TiSSe in P3m1 (using the SnSSe cell parameters) was studied in HSE06, where its computed E_g (direct) equals 0.509 eV.
Sr2Sn2O5Te in I422 (at 2 GPa) was studied in r2SCANh (remark: doubtful: the k-points may have missed a band edge, or a crossing of bands), where its computed band-gap energy equals 0.23 eV.
In experiments on CsCdCl3 (Pm-3m), the volume is 28.12 Å³/atom (diffraction). cubic perovskite CsCdCl3 was studied in r2SCAN, where its atomic volume equals 29.2 Å³/atom.
Within r2SCAN, Au2BiScO4 in P-3m1 is found to have a cell length a of 3.440 angstrom, a mass density of 9.255 g/cc, a mean distance to the closest neighbouring atom of 2.089 angstrom, a minimum distance from Sc to its nearest neighbors of 2.186 angstrom and a longest Sc bond length in the first coordination shell of 2.186 angstrom.